Within DFT (LDA), MgBeZn₂Se₄ (I4̄2m) is found to have a mean electron mass of 0.14 electron masses.

LaRu4Sb12 (Im-3) (+0.75% uniaxial strain along [001]) was studied in DFT-r2SCAN, where its density of states within about 0.4 eV of the Fermi level equals 0.507 states/eV per atom, its energy relative to the unstrained cell equals 0.765 meV/atom and its uniaxial stress, positive in tension equals 1.389 GPa.

Within DFT-PBEsol, a nanosheet of indium monofluoride is found to have a calculated band gap of 1.8 eV.

HfO2 (P42/nmc) (-0.8% uniaxial strain along [110]) was studied in DFT-HSE06 (remark: doubtful), where its hole mass (harmonic mean over directions) equals 1.158 m_e.

Y₂SnTe₄ (P1̄) (P1̄ ordering) was studied in PET-OMAD-S (machine-learned potential), where its transverse speed of sound in a polycrystal equals 1.700 km/s and its elastic Debye temperature equals 175.5 K.

Within DFT-PBEsol, TiNi₂Ga (P4/mmm) is found to have a volume of 13 Å³ per atom. Measurements on TiNi2Ga (Fm-3m) find a volume of 12.71 Å³/atom (diffraction).

Ti₂CoAl₅ (P4/mmm) (under 1.5 GPa) was studied in TASK, where its calculated band gap equals 0.0 eV.

C₁₆H₄Br₄N₄ (P1̄) (+3.6% biaxial strain in (100), no Poisson relaxation) was studied in vdW-DF2, where its calculated band gap equals 1.7 eV.

Hf₂Ti₂IrCu (P4/mmm) (-3.6% (001) biaxial strain) was studied in DFT (LDA), where its volume equals 16 Å³ per atom.

Within DFT-HSE06, B₆NP₄As (P3m1) is found to have a volume of 11 Å³ per atom.

Within HSE06+D3(BJ), C22H14N2 (P21/c) (at 3 GPa) is found to have a lowest optical phonon at the zone centre (negative if imaginary) of 53.87 cm⁻¹.

tetragonal dimolybdenum nitride was studied in PBEsol+DMFT, where its largest lasting moment of a d shell in the paramagnet equals 0.113 μB, its largest instantaneous moment of a d shell equals 1.735 μB and its mass enhancement of the quasiparticles equals 1.146.